- Ruddlesden–Popper Cr3Sr4O10, -0.8% equibiaxial strain in (001): r2SCAN (remark: not the ground state) magnetic moment per atom 0.35 μ_B/atom
- barium scandium tantalum oxide (Ba2ScTaO6) [Pmm2]: PBEsol (remark: doubtful) hole eff. mass (directional harmonic avg.) 1.672 m_e
- Si2CN4 [Aea2]: SevenNet-l3i5 (machine-learned potential) volume 13.4 Å³/atom
- carbon tetrafluoride (CF4) [C2/c], at 2 GPa: vdW-DF2 (remark: without LO-TO splitting) maximum zone-center phonon frequency (no LO-TO splitting) 1181 cm⁻¹
- Lu-Ga-Al compound LuGa2Al2 [I4/mmm]: PBEsol N(E) within ~0.2 eV of EF 0.375 states/eV per atom
- ScGe2BiSe5 [R3m]: LDA volume 24.4 Å³/atom
- Hf-Cu-Zn compound HfCu4Zn [F-43m], -0.5% [110] uniaxial strain: MS-PBEl N(E) within ~0.2 eV of EF 0.183 states/eV per atom
- TaBi2PO8 [P2/c]: PBEsol me* 0.76 m_e
- scandium hafnium arsenide (Sc2HfAs3) [I4/mmm]: LDA (VWN) N(E) within ~0.2 eV of EF 0.293 states/eV per atom
- CuS2C2O6F6 [P-1]: r²SCAN+D3(BJ) volume 12.2 Å³/atom; vs experiment: volume = 13.02 Å³/atom (diffraction)
- CoHgC4N4Se4 [I-4], +1.6% equibiaxial strain in (001): HSE06 calculated band gap 3.19 eV
- MnCu3Fe6Al6 [C2]: PBEsol cell parameter a 4.927 Å, unit-cell edge length b 16.21 Å, c 4.927 Å, density 6.672 g/cm³, mean distance to the closest neighbouring atom 2.414 Å, angle between the a and c axes of the conventional cell 110.0 degrees
- Ru-Al compound RuAl2 [I4/mmm], under uniaxial strain of +2% in the [110] direction, other dimensions fixed: AM05 calculated band gap 0.00 eV; vs experiment: unstrained RuAl2 (Fddd): band gap = 0.3 eV (polycrystal, 95% dense, Arrhenius fit of resistivity above 500 K)
- La3RhTe2 [I4/mmm]: PET-OMat-S (machine-learned potential) (remark: without LO-TO splitting) maximum zone-center phonon frequency (no LO-TO splitting) 137 cm⁻¹
- sodium calcium yttrium fluoride (NaCaYF6) [P3]: DD-r²SCANH calculated band gap 12.83 eV
- cadmium zinc selenide (Cd5Zn2Se7) [R3m]: Stillinger-Weber (force field) bulk modulus K 57 GPa